r²SCAN run on Sb6O8S (space group R-3, #148) finished: static dielectric constant = 68.6
HSE run on YNiAuZn (space group R3m, #160), fixed YNiCuZn cell (remark: without LO-TO splitting) finished: highest zone-center phonon = 236 cm⁻¹
HSE run on Mg2RhAl3 (space group R-3m) finished: density of states within about 0.2 eV of the Fermi level = 0.271 states/eV per atom
HSE run on BeZn2Te3 (space group Imm2, #44) finished: calculated smallest direct gap = 2.790 eV
r²SCAN run on 4H-Ge (space group P63/mmc), -1.6% uniaxial strain along [11-20] finished: lowest optical phonon at the zone centre (negative if imaginary) = 51.36 cm⁻¹
HSE run on MgGeP2O8 (space group C2/m, #12), uniaxial strain ε = -2% along [001] finished: calculated band gap = 5.48 eV
r²SCAN run on Nb3Ir (space group Pm-3n, #223) finished: volume = 17.0 Å³ per atom; vs experimental value: volume 16.92 Å³/atom (diffraction)
GFN1-xTB (tight binding) run on Ge2Si (space group P3m1, #156), -2.25% (0001) biaxial strain, out-of-plane dimension fixed finished: energy relative to the unstrained cell = 14.37 meV/atom, mean in-plane stress, positive in tension = -4.588 GPa
r²SCAN+D3(BJ) run on CaCdSn2O6 (space group Imm2, #44) finished: electron effective mass = 0.27 electron masses
LDA+SOC run on Mn2GaSi (space group P4/mmm, #123) finished: magnetic moment = 0.92 μB per atom
HSE run on Sr2Sc2O5 (space group C2/m) finished: calculated smallest direct gap = 5.296 eV
GGA-PBEsol run on Zr2NS (space group P63/mmc) finished: volume = 14.5 Å³ per atom
HSE run on W2Nb (space group Cmmm, #65) finished: density of states within about 0.2 eV of the Fermi level = 0.375 states/eV per atom
r²SCAN run on Ta2NbRu (space group P4/mmm, #123), (100) biaxial strain, ε = -0.75% finished: calculated band gap = 0.00 eV
N12 run on Rb3BrI2 (space group P-3m1) finished: volume = 47.9 Å³ per atom
GGA-PBEsol run on Mo2CrMn3 (space group R-3m, #166) finished: density of states within about 0.2 eV of the Fermi level = 1.471 states/eV per atom, shear modulus (Hill average) = 106.2 GPa, Young's modulus (Hill average) = 284.8 GPa, elastic constant C11 = 444.9 GPa, elastic constant C12 = 233.8 GPa, elastic constant C13 = 216.6 GPa
r²SCAN run on KYSeTe (space group R3m, #160) finished: density = 4.305 g/cm³, mean distance to the nearest neighbour = 3.065 Å, lattice constant a = 4.338 Å, lattice constant c = 23.75 Å, mean distance from the K site to its 6 nearest neighbours = 3.410 Å
SG4 run on TaAlB (space group Cmcm, #63) finished: density of states within about 0.4 eV of the Fermi level = 0.352 states/eV per atom
SCAN+rVV10 run on K2HfTaO6 (space group Fm-3m, #225) finished: calculated band gap = 0.00 eV
SCAN run on NiAlAs (space group F-43m, #216), fixed NiAlP cell finished: magnetic moment = 0.00 μB per atom
PET-MAD-S 1.6 (machine-learned potential) run on MgZn2O3 (space group I4/mmm), at 6 GPa finished: volume = 9.3 Å³ per atom
r²SCAN run on SrZrSi2O7 (space group C2, #5), (001) biaxial strain, ε = +2% finished: lattice constant a = 7.175 Å, lattice constant b = 8.934 Å, lattice constant c = 4.594 Å, density = 3.982 g/cm³, mean distance to the nearest neighbour = 1.743 Å, shortest distance from Zr to its first shell of neighbours = 2.084 Å
evGW0@PBEsol run on ordered GaI0.5Cl0.5Br2 (space group P1, #1) finished: calculated smallest direct gap = 3.997 eV
DD-r²SCANH run on PBiO5 (space group C2/c, #15) finished: calculated smallest direct gap = 3.418 eV